Simulation summary

| crystal | space group | case | method | remark | result | measured |
|---|---|---|---|---|---|---|
| Hf2ZrIr6Pt3 | C2/m | -0.75% biaxial strain in the (001) plane | PET-OMat-S (machine-learned potential) | - | lowest optical phonon frequency at Γ (imaginary shown as negative) 85.60 cm⁻¹ | - |
| LaIn₂Ge₂ | No. 164 | - | GGA-PBEsol | - | B0 61 GPa | - |
| SrSnHgO2Cl2 | Cm | - | GGA-PBEsol | doubtful | unit cell dimension c 7.735 Å; average distance from the Sr site to its 3 nearest neighbors 2.523 Å | - |
| CuAuAgIn | No. 119 | - | r2SCAN+rVV10 | - | ΔEf -0.1 eV atom⁻¹ | - |
| LiZn₂ScSe₄ | No. 121 | at 1 GPa | HSE | without LO-TO splitting | ω_max(Γ) 360 cm⁻¹ | - |
| ScHBrI | No. 160 | - | LDA | - | hole effective mass (harmonic mean over directions) 0.897 m_0; GH 22.67 GPa; polycrystalline Young's modulus (Hill) 56.40 GPa; single-crystal elastic constant C11 122.2 GPa; single-crystal elastic constant C12 29.44 GPa | - |
| ZrTaHf₂ | No. 225 | - | r²SCAN | - | density of states within about 0.2 eV of the Fermi energy 1.800 states/eV per atom; average vF 3.201 10⁵ m/s | - |
| Sr2Ag2SeTeF2 | P4mm | - | TASK | - | theoretical bandgap energy 2.3 eV | - |
| Ag₃TaSSe₃ | No. 160 | ε_biax = -0.75% in the (0001) plane | HSE | - | theoretical bandgap energy 2.5 eV | - |
| double perovskite LiLa₂NbO₆ | - | strained +1.5% in shear between [001] and [010] | r2SCANh | - | theoretical bandgap energy 4.9 eV | - |
| V₂Pd | No. 227 | - | PET-OMat-S (machine-learned potential) | - | atomic volume 14 Å3/atom | - |
| L12 FePd3 | Pm-3m | +4.5% biaxial strain in the (110) plane | r²SCAN | - | total magnetic moment per atom 1.1 μ_B/atom | unstrained FePd3 (Pm-3m): net moment = 1.1 μB/atom (reduced to 0 K, by magnetic induction measurements) |
| MgCd₂Se₃ | No. 164 | - | r²SCAN | without LO-TO splitting | ω_max(Γ) 266 cm⁻¹ | - |
| Ga₂Al₂As₃Sb | No. 5 | -3% (001) biaxial strain, out-of-plane dimension fixed | PET-OMAD-S+D3(BJ) (machine-learned potential) | without LO-TO splitting | ω_max(Γ) 393 cm⁻¹ | - |
| YNb2Al4 | I4/mmm | - | MACE-MPA-0 (machine-learned potential) | - | lowest optical phonon frequency at Γ (imaginary shown as negative) 95.95 cm⁻¹ | - |
| Ru2Si | I4/mmm | on the lattice of Pt2Si | GGA-PBEsol | - | lowest optical phonon frequency at Γ (imaginary shown as negative) 136.1 cm⁻¹ | - |